Computed values

| crystal | space group | theory | result | experiment |
|---|---|---|---|---|
| monoclinic Zr$_{2}$W$_{4}$Zn$_{3}$C$_{3}$ | C2/c | r2SCAN | plasma frequency ω$_{p}$ 2.57 eV; Fermi velocity v$_{F}$ (rms) 3.06 ×10⁵ m/s; figure of merit ρ$_{0λ}$ 24.5 ×10⁻¹⁶ Ω m²; ħω_p,min 2.13 eV; largest principal value of ω$_{p}$ 2.81 eV; figure of merit ρλ along the optimal transport axis 21.2 ×10⁻¹⁶ Ω m² | - |
| rhombohedral Rb$_{2}$Cu$_{3}$RhF$_{12}$ | R$\bar{3}$m | r2SCAN+U | E$_{form}$ -2.16 eV atom⁻¹ | - |
| Mn3Fe2 | R-3m | r2SCAN | electric field gradient V$_{zz}$ at Fe 0.23 ×10²¹ V/m²; η of the EFG at Fe 0.00 | - |
| monoclinic C$_{12}$H$_{12}$CdN$_{10}$O$_{2}$ | P2$_{1}$/c | r2SCAN+rVV10 | E$_{form}$ -0.10 eV atom⁻¹ | - |
| Hf2TiN3 | Immm | r2SCAN | minimum hafnium–nitrogen bond distance d$_{min}$ 2.21 Å; minimum titanium–nitrogen bond distance d$_{min}$ 2.22 Å | - |
| BaCuAl | Pnma | r2SCAN | CIE L* 77; a* (CIELAB colour) 0.00; b* value 0.00; chroma C* 0.00 | - |
| orthorhombic Ba$_{2}$AuS | Pmmn | r2SCAN+rVV10 | average Bader charge of Ba 1.36 e; average Bader charge of Au -1.24 e; average Bader charge of S -1.47 e | - |
| SrAg2Se2 | P-3m1 | r2SCAN+rVV10 | elastic stiffness C11 88.6 GPa; elastic stiffness C12 42.4 GPa; elastic stiffness C13 39.5 GPa; elastic stiffness C33 84.6 GPa; elastic stiffness C44 14.0 GPa; elastic stiffness C14 3.6 GPa | - |
| monoclinic Mg$_{5}$CoO$_{6}$ | C2/m | r2SCAN+U | maximum integrated spin magnetization within an atomic sphere 2.61 μ_B | - |
| tetragonal ZrTiRh | P4/nmm | r2SCAN | average QTAIM atomic volume of Zr 16.6 Å³; average QTAIM atomic volume of Ti 12.3 Å³; average QTAIM atomic volume of Rh 22.1 Å³ | - |
| hexagonal ScHfTi | P$\bar{6}$m2 | r2SCAN | E$_{form}$ 0.06 eV atom⁻¹ | - |
| tetragonal LaGaBi$_{2}$ | P4/mmm | r2SCAN+rVV10 | ε$_{2}$^inter(0.5 eV) 101; ε$_{2}$^inter(0.75 eV) 68; ε$_{2}$^inter(1 eV) 35; ε$_{2}$^inter(1.25 eV) 26; ε$_{2}$^inter(1.5 eV) 22; ε$_{2}$^inter(2 eV) 19 | - |
| orthorhombic Na$_{3}$GaAs$_{2}$ | Ibam | HSE06 | computed lowest direct bandgap 1.47 eV; bandgap calculated with spin–orbit coupling (SOC) 1.40 eV | - |
| tetragonal Fr$_{2}$RbNiF$_{6}$ | I4/mmm | r2SCAN+U | computed lowest direct bandgap 1.24 eV; bandgap calculated with spin–orbit coupling (SOC) 1.18 eV | - |
| tetragonal Ag$_{9}$ZnAl$_{2}$ | P4/mmm | r2SCAN | electric field gradient V$_{zz}$ at Zn 0.36 ×10²¹ V/m²; η of the EFG at Zn 0.00; Zn quadrupolar coupling constant C$_{Q}$ (absolute value) 1.07 MHz; highest zero-field quadrupole resonance frequency of the Zn nuclei 0.322 MHz; electric field gradient V$_{zz}$ at Al -0.05 ×10²¹ V/m²; η of the EFG at Al 0.00 | - |
| SrLaCuS3 | Pnma | HSE06 | computed band gap E$_{g}$ 1.97 eV | SrLaCuS3 (alloy, Pnma): band gap 1.86 eV (diffuse reflectance) |
| HfPtZn2 | Cmcm | r2SCAN | smallest zinc–zinc separation d$_{min}$ 2.52 Å; minimum platinum–zinc bond distance d$_{min}$ 2.68 Å; minimum hafnium–platinum bond distance d$_{min}$ 2.69 Å | - |
| tetragonal NbRh$_{4}$Pt$_{4}$ | I4/mmm | r2SCAN | λ at the reflectance dip 610 nm; minimum reflectance of the dip 66 % | - |
| monoclinic CuSc$_{6}$Se$_{5}$ | C2/m | r2SCAN | ρ × λ (worst axis) 39.0 ×10⁻¹⁶ Ω m² | - |
| hexagonal ZrCu$_{2}$Zn | P6$_{3}$/mmc | r2SCAN | shear modulus G 56.3 GPa; Young's modulus 148 GPa; Poisson's ratio σ 0.32; crystallographic density D$_{x}$ 7.82 g cm⁻³; B 135 GPa; universal anisotropic index 0.12 | - |
| KNa2CuF6 | P21/c | r2SCAN | ΔE$_{hull}$ 46 meV per atom; E$_{coh}$ 3.74 eV atom⁻¹; crystallographic density D$_{x}$ 3.18 g cm⁻³ | - |
| tetragonal Sc$_{4}$Bi$_{2}$O | I4/mmm | r2SCAN | ε$_{2}$^inter(3 eV) 11; ε$_{2}$^inter(5 eV) 9.6 | - |
| wurtzite-kesterite Ag$_{2}$ZnSiS$_{4}$ | - | HSE06 | computed lowest direct bandgap 3.07 eV; bandgap calculated with spin–orbit coupling (SOC) 2.95 eV | band gap 3.28 eV (monoclinic, direct), optical gap 3.28 eV |
| Cu3AsS4 | I-42m | r2SCAN | electric field gradient V$_{zz}$ at As 0.56 ×10²¹ V/m²; η of the EFG at As 0.00; As quadrupolar coupling constant C$_{Q}$ (absolute value) 4.18 MHz; highest zero-field quadrupole resonance frequency of the As nuclei 2.09 MHz; electric field gradient V$_{zz}$ at S 18.7 ×10²¹ V/m²; η of the EFG at S 0.07 | - |